First-principles data

r2SCANh gives Hf3Se2S3Te (space group P1, no. 1) a theoretical bandgap of 1.30 eV. PBE0 predicts that LiCaCoH6 (space group F-43m, no. 216) (+2% equibiaxial strain in (110)) has a theoretical bandgap of 5.18 eV. DFT (LDA) predicts that Sr2Zn2GeSn (space group P-6m2) (on the lattice of Ba2Zn2GeSn) has a theoretical bandgap of 0.00 eV. DFT-r2SCAN predicts that ordered In0.5Al0.5P (space group I-42d, no. 122) (+3% biaxial strain in (001), no Poisson relaxation) has a theoretical bandgap of 1.82 eV. Experimentally, In0.5Al0.5P (zincblende random alloy, F-43m) has a smallest direct gap of 2.6 eV (film, low-temperature optical absorption). DFT-HSE06 gives MgAu2ZnGa (space group P3m1) a theoretical bandgap of 0.00 eV. TPSS predicts that Ga3Al4Sb7 (space group I-4m2, no. 119) has a theoretical bandgap of 0.80 eV. ωB97X predicts that Sn2O3 (space group R-3, no. 148) has a theoretical bandgap of 7.33 eV. DFT-HSE06 gives Os4Al3Si (space group P4/mmm, no. 123) a theoretical bandgap of 0.00 eV. HSEsol predicts that IrNiSi2 (space group Pmm2, no. 25) has a theoretical bandgap of 0.00 eV. GFN1-xTB (tight binding) gives B5N3PAs (space group Imm2, no. 44) (at 8 GPa) a theoretical bandgap of 1.74 eV. DFT (LDA) gives chalcopyrite CdSiAs2 (space group I-42d) a theoretical bandgap of 0.41 eV. Experimentally, it has a band gap of 1.6 eV. vdW-DF2 gives CuCNTe (space group P63mc) a theoretical bandgap of 1.27 eV. rSCAN gives Y3ZnGa3Ge2 (space group P-62m, no. 189) a theoretical bandgap of 0.00 eV. HISS predicts that Ti2Ru2C3 (space group C2/m, no. 12) has a theoretical bandgap of 0.00 eV. revTPSS predicts that MgZnIn (space group P-62m, no. 189) (keeping the MgZnAl lattice) has a theoretical bandgap of 0.00 eV. B3LYP gives BiSeBr (space group P21/m) a theoretical bandgap of 2.30 eV. Experiment gives BiSeBr (Pnma) an optical gap of 1.5 eV (light polarised E parallel to c). r2SCAN0 gives GaAlAs2 (space group P3m1) (+1.5% biaxial strain in the (0001) plane, other dimensions held) a theoretical bandgap of 2.24 eV. HISS predicts that InGaAsP (space group P-4m2, no. 115) (+1.5% uniaxial strain parallel to [001]) has a theoretical bandgap of 1.60 eV. DFT-HSE06 predicts that Pt3Au (space group P-6m2) has a theoretical bandgap of 0.00 eV. B1WC gives rhombohedral LaGaO3 (space group R-3c, no. 167) (+3.6% uniaxial strain parallel to [1-100]) a theoretical bandgap of 4.96 eV. In the lab, unstrained LaGaO3 (orthorhombic perovskite, Pnma) shows a band gap of 4.4 eV. DFT-PBEsol gives Rh6CuNiAl4 (space group I4/mmm, no. 139) (-0.75% equibiaxial strain in (100)) a theoretical bandgap of 0.00 eV. rev-vdW-DF2 gives K2ThSnSe2S2 (space group P2/m) a theoretical bandgap of 1.31 eV. DFT (LDA) gives Ti2Ge2O7 (space group C2/m, no. 12) (keeping the Ti2Si2O7 lattice) a theoretical bandgap of 0.00 eV. DFT-HSE06 predicts that SnAs4Se7 (space group P-3m1, no. 164) has a theoretical bandgap of 0.48 eV.